Computed values

Cu3KNa2P2 in #166, point defect Sr_Na, 1 out of 8 / hybrid DFT (HSE06) / theoretical widest DOS gap near the Fermi level E_F: 1.288 eV / theoretical E_gap (HOMO-LUMO): 0.000 eV
(11-20)-oriented Cl6HgRbTl surface in #149, film thickness 10.2 Å / hybrid DFT (HSE06) / theoretical VBM–CBM gap: 3.42 eV
potassium hexafluoroiridate(V) (KIrF6) in #166 / DFT-PBEsol / G_H: 6.11 GPa / aggregate Young's modulus Y (VRH): 16.37 GPa / c11: 27.36 GPa / c12: 16.85 GPa / c13: 8.80 GPa / c33: 29.47 GPa
(110)-oriented Cu5Ta surface in #123, film thickness 3.8 Å / hybrid DFT (HSE06) / DOS within ~0.2 eV of E_F: 0.518 states/eV per atom
Br5ClRb2Zr in #107, point defect Vac_Cl^{0}, 36 atoms per supercell / DFT (r2SCAN) / total spin magnetic moment of the cell: 1 Bohr magnetons / largest atomic spin magnetic moment: 0.388 Bohr magnetons
AgAu6In2, (100) thin film, thickness ~9 Å, Cd replacing the outermost In atoms / DFT (r2SCAN) / theoretical VBM–CBM gap: 0.00 eV
As4GaIn4N in #82, point defect Vac_In^{0}, 30-site supercell, all Δμ = 0 relative to the elemental phases / r²SCAN+SOC (remark: doubtful: it includes the strain energy of another functional's geometry) / E_form: 4.24 eV
OsIn3 in P42/mnm / DFT-PBEsol / photon energy at which the absorption coefficient reaches 10 μm⁻¹: 0.978 eV / reflectance R at λ = 589 nm: 45.64 % / refractive index at a wavelength of 589 nm: 4.603 / extinction coefficient k at 589 nm: 1.575 / refractive index at a wavelength of 193 nm: 0.909 / extinction coefficient k at 193 nm: 2.519
Ge5SeSnTe5 in #6, point defect Bi_Sn, 1 out of 4 / hybrid DFT (HSE06) (remark: doubtful: it includes the strain energy of another functional's geometry) / substitutional energy: 0.86 eV
Ru2IrCo in P-6m2 / HSEsol / DOS within ~0.2 eV of E_F: 0.622 states/eV per atom / spin polarisation in the vicinity of the Fermi level: 0.61 % / largest atomic spin magnetic moment: 2.203 Bohr magnetons
(100)-oriented Cd3Mg2Te5 surface in #119, film thickness 9.2 Å / hybrid DFT (HSE06) / electron affinity: 3.41 eV
CuGaHfSc in #216, point defect Sc_Cu^{0}, 32 atoms per supercell / hybrid DFT (HSE06) / DOS within ~0.4 eV of E_F: 0.422 states/eV per atom / spin polarisation in the vicinity of the Fermi level: 6.04 % / total spin magnetic moment of the cell: 9.213 Bohr magnetons / largest atomic spin magnetic moment: 0.924 Bohr magnetons
Ag2Au3 in #139 / DFT (r2SCAN) / lattice parameter a: 2.910 Å / lattice parameter c: 20.57 Å / calculated density: 15.38 g cm⁻³ / mean NN distance: 2.900 Å / minimum interatomic distance: 2.898 Å
(11-20)-oriented AgAu2Ga2Sc surface in #164, film thickness 4.4 Å / SOGGA / electron work function: 4.41 eV
wurtzite carborundum, point defect H_Si, 1 out of 24 / PBEsol+D3 / total spin magnetic moment of the cell: 1 Bohr magnetons / largest atomic spin magnetic moment: 0.199 Bohr magnetons
AgAl in #129 / DFT (r2SCAN) / V/N: 16.5 Å³ per atom [expt.: AgAl (R-3m): volume = 17.18 Å³/atom (diffraction)]
vanadium(IV) telluride (VTe2) in #160, nanosheet, 4-layer / vdW-DF2 / DOS within ~0.2 eV of E_F: 0.331 states/eV per atom / spin polarisation in the vicinity of the Fermi level: -50.58 % / largest atomic spin magnetic moment: 0.961 Bohr magnetons
Al2AuNb in #123, point defect Al_Nb^{0}, 32 atoms per supercell / r²SCAN+SOC / DOS within ~0.4 eV of E_F: 0.392 states/eV per atom
Sc8Te in #189 / DFT (r2SCAN) / lattice parameter a: 8.477 Å / lattice parameter c: 3.538 Å
CoCNO2H5Cl2 in #15 / rVV10 / largest atomic spin magnetic moment: 2.511 Bohr magnetons
Ba2Ag4BiAs3 in P-4m2, neutral Bi-on-As antisite (5-fold site), 30-atom cell / DFT (r2SCAN) / average outward movement of the atoms coordinating the defect site: 0.202 Å / displacement d_max of the most displaced host atom: 0.243 Å
low quartz (silicon(IV) oxide) / rigid-ion Morse (force field) / V/N: 12.7 Å³ per atom [expt.: volume = 12.56 Å³/atom (diffraction)]
Cd3HgTe4 in #115, point defect Se_Te (next to 2 Cd and 2 Hg), with 25% selenium / r²SCANh / theoretical widest DOS gap near the Fermi level E_F: 1.090 eV / theoretical E_gap (HOMO-LUMO): 1.090 eV [expt.: Cd0.75Hg0.25Te (alloy, F-43m): optical gap = 1.15 eV (film, electrodeposited as x = 0.72, annealed at 300 C with Hg loss, optical absorption)]
ZrTiPd in P4/mmm / hybrid DFT (HSE06) / DOS within ~0.4 eV of E_F: 0.542 states/eV per atom
(10-10)-oriented PSe2Y3 surface in #164, film thickness 13.8 Å / rMS-RPBEl (remark: doubtful: it includes the strain energy of another functional's geometry) / surface energy σ: 1.00 J/m²
MoTe8TiW2 in #156, point defect Bi_Te (site 8 of 8), 1 out of 24 / hybrid DFT (HSE06) / DOS within ~0.4 eV of E_F: 0.222 states/eV per atom
AgLuTe2 in #113 / DFT (r2SCAN) / V/N: 28.7 Å³ per atom
cadmium diiodide (CdI2) in #164, nanosheet, 1 ML / HSE06+D3 / mean NN distance: 3.005 Å / thickness t measured between outermost atomic centres: 3.429 Å / lattice parameter a: 4.274 Å
LaNi2Si2 in P4/nmm, (100) surface, 4.0 Å film / DFT-PBEsol / surface energy σ: 1.59 J/m²
Ag4GeSiTe6 in #8 / DFT (r2SCAN) / E_mix (ref. Ag2SiTe3 and Ag2GeTe3, both Cmc21): -0.260 meV/atom
BaHgSnSr in #216, point defect Si_Sn, 1 out of 8 / hybrid DFT (HSE06) (remark: doubtful: it includes the strain energy of another functional's geometry) / substitutional energy: 1.08 eV
Ga3AlP2Sb2 in C2 / r²SCAN-L / theoretical widest DOS gap near the Fermi level E_F: 1.149 eV / theoretical E_gap (HOMO-LUMO): 1.149 eV